Computed values

According to PET-OMat-S (machine-learned potential), L12 FeCu3 [Pm-3m, cubic] (remark: not the ground state) has an E_form of 0.20 eV atom⁻¹. At the r²SCAN+rVV10 level, a 2D sheet of monoclinic Sn3Ge5S4Se4 [Pm, monoclinic] (2-layer stack) shows a cleavage energy E_cl of 0.52 J/m². Measurements on Zn0.6Mg0.4O (alloy, wurtzite, P63mc) find an optical gap of 4.35 eV (film, 298 K, direct-gap plot, excitonic edge, barrier layer, optical transmittance). According to HSE06 hybrid DFT, Mg2Zn3O5 [Cm] has a theoretical largest spacing between adjacent energy levels near the Fermi level of 3.383 eV and a theoretical HOMO-LUMO energy gap ΔE_HL of 3.383 eV. According to HSE06@PBE, monoclinic BiAsN2F2 [C2/c, monoclinic] has a theoretical lowest direct bandgap of 3.195 eV. At the DFT-LDA level, a (110)-oriented chalcopyrite magnesium silicon arsenide surface (10.5 Å slab) shows a γ_surf of 0.80 J/m². According to PET-MAD-S 1.6 (machine-learned potential), tetragonal Nb4SiCN2 [I4/mmm, tetragonal] has an E_form of -0.58 eV atom⁻¹. According to PET-OMat-S (machine-learned potential), monoclinic Ba2SnPbS4 [P21, monoclinic] has a Hill-averaged shear modulus G_H of 13.54 GPa, an E_Hill of 34.40 GPa, a maximum zone-centre phonon frequency ω_max of the modelled cell of 252.0 cm-1, a mixing energy relative to BaSnS2 and BaPbS2 in the P21/c structure of 1.575 meV/atom, a ν_VRH of 0.271 and a v_L (polycrystal) of 2.997 km/s. According to MACE-MPA-0+D3(BJ) (machine-learned potential), a neutral vacant In site in trigonal InAlPAs [P3m1, trigonal] (36-atom cell, μ_i = μ_i(pure element)) has an E_f of 2.04 eV. At the r2SCAN meta-GGA level, β-tin nitride [P63/m, hexagonal] (remark: doubtful) shows a hole effective mass m_h* harmonically averaged over directions of 2.686 m_e. According to revPBE, a (001)-oriented tetragonal GaAl2 surface [I4/mmm, tetragonal] (5.9 Å slab) (remark: doubtful) has a DOS near E_F (about ±0.2 eV) of 0.495 states/eV per atom. According to DFT (PBEsol), NbW [Cmmm] has a DOS near E_F (about ±0.2 eV) of 0.607 states/eV per atom and a ⟨v_F⟩ of 7.688 10⁵ m/s. Experiment gives LaAlO3 (Pm-3m) a volume of 11.11 Å³/atom (diffraction). At the r2SCAN meta-GGA level, cubic LAO shows a volume of 10.8 Å³ per atom.